{"compound": "monoclinic NH4BAsO4F", "space_group": "Cc", "method": "r2SCAN", "r2SCAN gap without the coupling [eV]": 5.55}
{"compound": "BaSn2P2", "space_group": "P42mc", "method": "r2SCAN", "r2SCAN gap without the coupling [eV]": 1.12}
{"compound": "C12H14AgN7O3", "space_group": "C2/c", "method": "r2SCAN", "r2SCAN gap without the coupling [eV]": 2.21}
{"compound": "CuSbOS", "space_group": "Pbcm", "method": "r2SCAN", "r2SCAN gap without the coupling [eV]": 0.84}
{"compound": "C24H44N2O4", "space_group": "P-1", "method": "r2SCAN", "r2SCAN gap without the coupling [eV]": 3.45}
{"compound": "Rb5LiSb2", "space_group": "P63/mmc", "method": "r2SCAN", "r2SCAN gap without the coupling [eV]": 0.64}
{"compound": "cubic K2Te", "space_group": "Fm-3m", "method": "r2SCAN", "r2SCAN gap without the coupling [eV]": 2.64}
{"compound": "orthorhombic Fr2MgTe2", "space_group": "Ibam", "method": "r2SCAN", "r2SCAN gap without the coupling [eV]": 2.44}
{"compound": "monoclinic AgCl4F", "space_group": "C2/c", "method": "r2SCAN", "r2SCAN gap without the coupling [eV]": 1.57}
{"compound": "monoclinic C15H13BrO3S", "space_group": "P21", "method": "r2SCAN", "r2SCAN gap without the coupling [eV]": 1.86}
{"compound": "Na2Mg(SO4)2·4H2O", "space_group": "P21/c", "method": "r2SCAN", "r2SCAN gap without the coupling [eV]": 6.07}
{"compound": "monoclinic Cs2SiTe2Se", "space_group": "C2/m", "method": "r2SCAN", "r2SCAN gap without the coupling [eV]": 2.06}
{"compound": "CsRb2CdBr5", "space_group": "I4/mcm", "method": "r2SCAN", "r2SCAN gap without the coupling [eV]": 3.50}
{"compound": "argyrodite Ag9GaSe6", "space_group": "P213", "method": "r2SCAN", "r2SCAN gap without the coupling [eV]": 0.23}
{"compound": "tetragonal Tl3BeCl5", "space_group": "I4/mcm", "method": "r2SCAN", "r2SCAN gap without the coupling [eV]": 3.96}
{"compound": "monoclinic Na2In2GeSe6", "space_group": "Cc", "method": "r2SCAN", "r2SCAN gap without the coupling [eV]": 1.84, "expt.": "band gap = 2.47 eV (powder, UV-vis-NIR diffuse reflectance)"}
{"compound": "monoclinic C13H15O4P", "space_group": "P21", "method": "r2SCAN", "r2SCAN gap without the coupling [eV]": 3.13}
{"compound": "FeP3", "space_group": "P-1", "method": "r2SCAN", "r2SCAN gap without the coupling [eV]": 0.90}
{"compound": "C30H38N6O2", "space_group": "P-1", "method": "r2SCAN", "r2SCAN gap without the coupling [eV]": 1.19}
{"compound": "monoclinic BiPaS3", "space_group": "P21/m", "method": "r2SCAN", "r2SCAN gap without the coupling [eV]": 0.06}
{"compound": "tetragonal NH4CsBr2", "space_group": "I41/amd", "method": "r2SCAN", "r2SCAN gap without the coupling [eV]": 4.56}
{"compound": "RbZnCl3", "space_group": "Cmc21", "method": "r2SCAN", "r2SCAN gap without the coupling [eV]": 5.04}
{"compound": "monoclinic Na2LiGaI4", "space_group": "P2/m", "method": "r2SCAN", "r2SCAN gap without the coupling [eV]": 3.16}
{"compound": "monoclinic RbScSiO4", "space_group": "P21/m", "method": "r2SCAN", "r2SCAN gap without the coupling [eV]": 5.03}